Calculations on NaLiTaNbO6 (R3) with SevenNet-0 (machine-learned potential) yield a bulk elastic modulus of 69 GPa.

Calculations on orthorhombic WNb2CN2 (Amm2, orthorhombic) with DFT-PBEsol yield a bulk elastic modulus of 349 GPa.

With DFT-PBEsol, we obtain for Sn4AsP3 (Pm-3m) a bulk elastic modulus of 80 GPa.

Calculations on orthorhombic PdRbCsBr5Cl (Imm2, orthorhombic) with PET-OMAD-S+D3(BJ) (machine-learned potential) yield a bulk elastic modulus of 19 GPa.

Calculations on orthorhombic Al5Ag2Ni (Pmm2, orthorhombic) with DFT-PBEsol yield a bulk elastic modulus of 106 GPa.

With rigid-ion Morse (force field), we obtain for BaSrZrTiO6 (Pmmm) a bulk elastic modulus of 172 GPa.

Calculations on orthorhombic VHf2C3 (Immm, orthorhombic) with PET-OMat-S (machine-learned potential) yield a bulk elastic modulus of 241 GPa.

Calculations on trigonal Au3LiRb2 (P-3m1, trigonal) with PET-MAD-S 1.6 (machine-learned potential) yield a bulk elastic modulus of 21 GPa.

With DFT-PBE, we obtain for orthorhombic Al2Ga2SbAs3 (Fmm2, orthorhombic) a bulk elastic modulus of 59 GPa.

Calculations on orthorhombic SnNiCuAg (Pmn21, orthorhombic) with SevenNet-l3i5 (machine-learned potential) yield a bulk elastic modulus of 109 GPa.

Calculations on cubic Cd4TeSe3 (P-43m, cubic) with bond-order (force field) yield a bulk elastic modulus of 42 GPa.

With MACE-MPA-0 (machine-learned potential), we obtain for hexagonal Mo3WN4 (P-6m2, hexagonal) a bulk elastic modulus of 429 GPa.

Calculations on rhombohedral ZnCdGe2O6 (R3, rhombohedral) with DFT-PBE yield a bulk elastic modulus of 97 GPa.

With PET-OMat-S (machine-learned potential), we obtain for Al3As2P (Cc) a bulk elastic modulus of 72 GPa.

With DFT-PBEsol, we obtain for Sn3Si (P-4m2) a bulk elastic modulus of 49 GPa.

With PET-OMAD-S (machine-learned potential), we obtain for rhombohedral NbTa2N3 (R32, rhombohedral) a bulk elastic modulus of 309 GPa.

With DFT (LDA), we obtain for tetragonal CaMoO4 (calcium molybdate) (I41/a, tetragonal) a bulk elastic modulus of 95 GPa. When it is measured, the bulk modulus is 83 GPa.

With PET-OMat-S (machine-learned potential), we obtain for hexagonal Co3Ti3SiGe2 (P-6, hexagonal) a bulk elastic modulus of 168 GPa.

Calculations on monoclinic Ni3Sb4 (C2/m, monoclinic) with PET-OMat-S (machine-learned potential) yield a bulk elastic modulus of 91 GPa.

Calculations on GeZrO4 (P4/nbm) with SevenNet-0 (machine-learned potential) yield a bulk elastic modulus of 223 GPa. When GeZrO4 (I41/a) is measured, the bulk modulus is 238 GPa (high-pressure angle-dispersive powder X-ray diffraction).

Calculations on SnSi9Ge2 (Fmm2) with PET-MAD-S 1.6 (machine-learned potential) yield a bulk elastic modulus of 74 GPa.

Calculations on MoAg (P21/m) with MACE-MPA-0 (machine-learned potential) yield a bulk elastic modulus of 136 GPa.

With DFT-r2SCAN, we obtain for Al2Ga2PAs2Sb (P2) a bulk elastic modulus of 71 GPa.

Calculations on orthorhombic ZrYbSi2 (Amm2, orthorhombic) with DFT-PBE yield a bulk elastic modulus of 91 GPa.